DFT-PBEsol run on ordered In0.75Ga0.25P (space group I-42m, No. 121), (100) face, film thickness 5.8 Å finished: ionization energy = 5.2 eV
DFT-HSE06 run on Hf-Mo-Pd compound Hf2MoPd (space group P4/mmm, No. 123), (110) face, film thickness 9.3 Å finished: WF = 4.1 eV
DFT-HSE06 run on Fe-Co-Ni-Pt compound Fe3Co3NiPt (space group C2/m, No. 12) (remark: doubtful: it relaxed to a cell whose proportions differ from the given one's by over 8%) finished: longitudinal wave velocity of the polycrystalline aggregate = 4.839 km/s, vt (polycrystal) = 2.378 km/s, ΘD (elastic) = 341.1 K
DFT-PBEsol run on barium manganese rhodium phosphide BaMnRhP2 (space group F222, No. 22) finished: unit-cell edge length a = 5.534 Å, length of lattice vector b = 5.536 Å, cell parameter along the c axis = 12.09 Å, theoretical density = 6.405 g/cc, average nearest-neighbor distance = 2.483 Å, average distance from P to its 4 nearest neighbors = 2.268 Å
DFT-HSE06 run on Ca4F2O3 (space group C2/m, No. 12), N_O (6-fold site), 1/9 substitution (remark: doubtful: two programs disagree under PBEsol) finished: maximum local spin moment = 0.813 μB
DFT-HSE06 run on Ba2CuO8P2, (001)-oriented film, thickness: approx. 13 Å (remark: not the ground state) finished: computed bandgap = 3.7 eV
DFT-PBEsol run on AsIn4P2Sb (space group P-4m2, No. 115), P_Sb^×, vs. pure elements, 32 atoms/cell finished: formation energy E_f = -0.4 eV
r2SCAN+SOC run on Pd15AuSn4 (space group P4/mmm) finished: density of electronic states g(E) within roughly 0.4 eV on either side of the Fermi level = 0.605 states/eV per atom
DFT-HSE06 run on TaNbCo3Cu (space group Amm2) finished: density of electronic states g(E) within roughly 0.4 eV on either side of the Fermi level = 0.694 states/eV per atom
TM run on Ag-Cu compound Ag3Cu, (0001)-oriented film, ca. 9 Å thick, outermost silver exchanged for gold (remark: doubtful) finished: WF = 4.9 eV
r2SCAN+D3(BJ)-ATM run on cadmium indium oxide (CdIn2O4) (space group I4_1/amd, No. 141), W_Cd, 1/4 substitution finished: substitutional energy = 3.1 eV
EAM (force field) run on Ti-Cu-Al compound TiCu3Al2 (space group P6_3/mmc, No. 194), (10-10) face, film thickness 10.6 Å finished: γ_surf = 1.4 J/m2
DFT-HSE06 run on Zr-Pd-Zn-Al compound Zr2Pd4ZnAl (space group P-3m1, No. 164), Co_Pd (next to 4 Pd, 3 Zn and 4 Zr), 1/16 substitution finished: substitutional energy = 1.9 eV
DFT-HSE06 run on Cr4InAlC2 (space group P-6m2), (11-20) surface, 5.7 Å film finished: magnetic moment per atom = 1.1 μ_B/atom
vdW-DF-cx run on Ca-In-Ga compound Ca3InGa (space group Cmcm, No. 63), (001) face, film thickness 5.3 Å finished: density of electronic states g(E) within roughly 0.2 eV on either side of the Fermi level = 0.560 states/eV per atom
DFT-PBEsol run on Al2Si2SO5 (space group Cm) finished: average high-frequency dielectric constant = 3.941, directionally averaged long-wavelength refractive index = 1.985
DFT-r2SCAN run on Cd2Mg2SeTe3 (space group C2, No. 5) finished: unit-cell edge length a = 9.040 Å, length of lattice vector b = 12.79 Å, cell parameter along the c axis = 9.035 Å
DFT-r2SCAN run on MgAlInTe4 (space group Ama2) finished: average volume per atom = 34 Å3/atom
SevenNet-0 (machine-learned potential) run on La-Y-Sc compound La2YSc (space group R3m, No. 160) finished: G_Hill = 4.37 GPa, VRH Young's modulus = 12.54 GPa, elastic constant C11 = 35.76 GPa, elastic constant C12 = 29.33 GPa, elastic constant C13 = 29.09 GPa, elastic constant C33 = 47.17 GPa
DFT-HSE06 run on calcium ruthenium cobalt silicide CaRuCoSi2 (space group I-4m2, No. 119), (100) face, film thickness 8.0 Å (remark: doubtful: it includes the strain energy of another functional's geometry) finished: γ_surf = 2.0 J/m2
DFT-HSE06 run on Nb-Ru-Ir compound Nb3Ru7Ir2 (space group P-4m2, No. 115), V_Ir^×, supercell size: 48 atoms (remark: doubtful: the average over energy may be far from the value at the Fermi level itself, and can even change the other way) finished: density of electronic states g(E) within roughly 0.4 eV on either side of the Fermi level = 0.785 states/eV per atom
LDA+SOC run on UCuGe (space group P-6m2) finished: computed bandgap = 0.0 eV
r2SCAN+D3(BJ) run on S4Se2Sn2Ta (space group P1, No. 1), V_Sn^× (next to 3 S and 3 Se), vs. pure elements, 36 atoms/cell finished: formation energy E_f = 2.5 eV
DFT-PBEsol run on L10 FeNi finished: vt (polycrystal) = 3.432 km/s, ΘD (elastic) = 516.1 K [measured: FeNi (alloy, Fm-3m): Debye temperature 419 K (from elastic constants, from low-temperature single-crystal elastic constants)]
DFT-HSE06 run on Mg-La-Au-Zn compound Mg2LaAu4Zn (space group R-3m, No. 166), (11-20) face, film thickness 11.3 Å finished: WF = 3.9 eV
DFT-HSE06 run on indium gallium aluminum antimonide InGaAlSb3 (space group P3m1, No. 156), F_i^×, supercell size: 36 atoms finished: computed maximum bandgap in the neighbourhood of the Fermi energy = 0.369 eV, computed energy gap between occupied and unoccupied states = 0.000 eV
PBEsol+D3 run on bismuth indate (BiInO3) (space group Pnma, No. 62) (remark: doubtful: it includes the strain energy of another functional's geometry) finished: formation enthalpy = -1.5 eV/atom
PET-MAD-S 1.6 (machine-learned potential) run on Ba-Pt-Ga compound BaPt2Ga2 (space group I4/mmm, No. 139), Sr_Ba, 1/5 substitution finished: substitutional energy = -0.1 eV
PET-OMat-S (machine-learned potential) run on BGaNP (space group P3m1, No. 156), (11-20) face, film thickness 6.4 Å finished: γ_surf = 0.9 J/m2
DFT (LDA) run on hafnium iron germanide HfFeGe (space group P4/nmm, No. 129) finished: density of electronic states g(E) within roughly 0.2 eV on either side of the Fermi level = 0.501 states/eV per atom
DFT-r2SCAN run on Ca-Au-Al compound Ca2Au2Al (space group C2/c, No. 15), (100) face, film thickness 9.8 Å finished: density of electronic states g(E) within roughly 0.2 eV on either side of the Fermi level = 0.473 states/eV per atom
DFT-PBEsol run on ZnRhF6 (space group R-3), (10-10) surface, 4.3 Å film finished: magnetic moment per atom = 0.1 μ_B/atom